First-principles data

Zn3S2Se (space group Cm, no. 8), Sb_S (site 1 of 4), dopant: Sb, 8.33% | PBE0 | calculated maximum gap around the Fermi energy: 1.439 eV | net μ_spin per cell: 1 Bohr magnetons | largest atomic spin magnetic moment: 0.287 Bohr magnetons
Pt5InP (space group P4/mmm), Al substituting for In, 1 in 4 | DFT (PBE) | DOS within ~0.4 eV of E_F: 0.246 states/eV per atom
TaS2 (space group R-3m, no. 166), sheet, 3L | rSCAN | work function: 5.24 eV; vs measured: TaS2 (P63/mmc): work function 5.6 eV
In2GaSb2As (space group Cm, no. 8), (010) slab, film 6.7 angstroms in thickness | PBE+D3(BJ) | E_vac − E_CBM: 4.23 eV
Li2PdH4 (space group I4/mmm, no. 139), neutral H_i, 28-atom cell, chemical potentials of the pure elements | DFT (PBEsol) | E_form: 0.95 eV
CaHgGeSb2 (space group P-6m2, no. 187) | DFT-LDA | DOS within ~0.4 eV of E_F: 0.503 states/eV per atom
TlBiSeTe (space group R3m, no. 160), (11-20) slab, film 4.4 angstroms in thickness | HSE06@PBE | E_vac − E_CBM: 3.30 eV
NbMoSSe3 (space group P3m1, no. 156), neutral V_S, 24-atom cell, chemical potentials of the pure elements | rev-vdW-DF2 | E_form: 3.01 eV
Ge3Si5 (space group P1, no. 1), Ga_Ge (site 1 of 3), substituted fraction x = 1/12 | PET-OMAD-S (machine-learned potential) | ΔE_sub: 0.17 eV
CsCo2As2 (space group I4/mmm, no. 139), Cu_Co, substituted fraction x = 1/10 | DFT (PBEsol) | DOS within ~0.4 eV of E_F: 0.622 states/eV per atom
HfZrN2I2 (space group R3m, no. 160), sheet, 3L | PBE+D3(BJ) | calculated energy gap: 0.67 eV
GeC3 (space group P-4m2), neutral C vacancy (next to 2 C), 32-atom cell | DFT (PBE) (remark: doubtful: the moment doesn't fit the electron count, so bands are partly filled on this k-mesh) | net μ_spin per cell: 1.006 Bohr magnetons | largest atomic spin magnetic moment: 0.101 Bohr magnetons
B1 InN, (110) slab, film 6.7 angstroms in thickness | PET-OMAD-S (machine-learned potential) | specific surface energy: 1.57 J/m²
CoNiSi4 (space group R-3m), neutral Si-on-Ni antisite, 24-atom cell, from the pure elements | r2SCAN meta-GGA | E_form: 3.47 eV
LiBiSeTe (space group Pmn2_1, no. 31), (100) slab, film 6.7 angstroms in thickness | DFT-LDA | E_vac − E_CBM: 4.49 eV
CoZrP2 (space group P4/nmm, no. 129), (100) slab, film 7.2 angstroms in thickness | DFT (PBE) | mean nearest-neighbour distance: 2.379 Å | separation of the film's two opposite outermost atomic planes: 5.630 Å | minimum interatomic distance: 2.130 Å